DFT results

With DFT (r2SCAN), we obtain for LiV6O15 in Cm a volume of 12 Å³/atom. With r2SCAN+U+rVV10, we obtain for monoclinic TiAsO3 in C2 a volume of 14 Å³/atom. With SCAN, we obtain for hexagonal barium aluminate in P6322 a volume of 15 Å³/atom. Measurements on BaAl2O4 (P6322) find a volume of 14.88 Å³/atom (diffraction). Calculations on tetragonal Mn3MoN4 in P4/mmm with DFT (r2SCAN) yield a volume of 10 Å³/atom. Calculations on monoclinic Sr2YBiSe5 in C2/m with DFT (r2SCAN) yield a volume of 31 Å³/atom. Calculations on monoclinic CoNi3Si4 in Pm with DFT (r2SCAN) yield a volume of 12 Å³/atom. With DFT (r2SCAN), we obtain for monoclinic ScSi2O6 in P21/m a volume of 12 Å³/atom. With DFT-PBEsol, we obtain for orthorhombic TaNiB in Pnma a volume of 11 Å³/atom. With DFT (r2SCAN), we obtain for orthorhombic Sr3Sc2P4 in Pnma a volume of 28 Å³/atom. With DFT (r2SCAN), we obtain for triclinic PdB3 in P-1 a volume of 9 Å³/atom. Calculations on monoclinic SbS2 in C2/m (spin-unpolarized) with r2SCAN+rVV10 yield a volume of 26 Å³/atom. Calculations on orthorhombic Al2CrO5 in Cmcm with hybrid DFT (HSE06) yield a volume of 10 Å³/atom. With DFT (r2SCAN), we obtain for tetragonal Pt4O5 in P42/m a volume of 13 Å³/atom. Calculations on trigonal NiIn3O6 in P-3 with r2SCAN+U yield a volume of 12 Å³/atom. With r2SCAN+rVV10, we obtain for triclinic ZrN2O5 in P-1 a volume of 14 Å³/atom. With DFT (r2SCAN), we obtain for monoclinic Sr4ZnO5 in P21 a volume of 16 Å³/atom.